orthorhombic Ca2In (Cmcm, orthorhombic)
functional: MACE-MPA-0 (machine-learned potential)
remark: doubtful: it relaxed to a cell whose proportions differ from the given one's by over 8%
E − E(P-62m): 50.75 meV/atom

In2BiS (R-3m)
functional: rMS-RPBEl
density of states within about 0.2 eV of the Fermi energy: 0.527 states/eV per atom

tetragonal In3Lu4Ga (P4/mmm, tetragonal)
functional: PET-OMAD-S (machine-learned potential)
minimum optical phonon frequency ω_min at the Γ point (imaginary modes negative): 42.37 cm-1

FeTi2Te4 (C2/m)
functional: DFT (PBEsol)
formation energy per atom: -0.55 eV/atom

tetragonal Y3Ru2Sn (P4/mmm, tetragonal)
functional: DFT (PBEsol)
density: 7.694 g/cm^3
mean nearest-neighbour distance: 2.957 angstrom
lattice constant a: 3.456 angstrom
lattice constant c: 10.62 angstrom
mean Sn-site bond distance (CN = 14): 3.339 angstrom

orthorhombic ScTlTe3 (Cmc21, orthorhombic)
functional: rev-vdW-DF2
calculated band gap: 0.00 eV

Zr3PbC (Cmcm), -0.8% biaxial strain in the (010) plane
functional: DFT (r2SCAN)
first-shell C bond distance (max.): 2.331 angstrom
ε_⊥ (normal to the (010) plane): 1.367 %

cubic AgPd4Sn (F-43m, cubic)
functional: DFT (r2SCAN)
minimum optical phonon frequency ω_min at the Γ point (imaginary modes negative): -65.06 cm-1

cubic SiC2N4 (Pn-3m, cubic), +1% biaxial strain in the (001) plane
functional: DSH
remark: doubtful: the step to a band edge, which was taken from another method's bands, may not hold here
calculated band gap: 7.42 eV

tetragonal tungstia (P-421m, tetragonal)
functional: DFT (PBEsol)
remark: doubtful
electron band mass: 0.33 mₑ
lab value: WO3 (P21/c): electron mass 0.9 m_e (298 K, approximate value)

orthorhombic vanadium disilicide (Pnma, orthorhombic)
functional: PET-OMat-S (machine-learned potential)
formation energy per atom: -0.36 eV/atom
lab value: VSi2 (P6422): formation enthalpy -112.4 kJ/mol (powder, high-temperature calorimetry)

tetragonal MnNi2P (P4/mmm, tetragonal)
functional: PET-OMat-S (machine-learned potential)
formation energy per atom: -0.26 eV/atom

trigonal ZrP2O6H2 (P-3m1, trigonal), -1.6% biaxial strain in the (0001) plane
functional: HLE17
remark: doubtful
electron band mass: 1.67 mₑ

C9H3Cl2NO2S (C2/c), at 4.5 GPa
functional: HSE06+D3
calculated band gap: 3.63 eV

orthorhombic HgMgSe2 (Pmmn, orthorhombic)
functional: DFT (LDA)
reflectance at 589 nm: 38.73 %
optical constant n at 193 nm: 1.878
extinction coefficient k at 193 nm: 1.624

MoRuIrO6 (P-3m1), at 4 GPa
functional: DFT (r2SCAN)
net spin moment: 0.21 μB per atom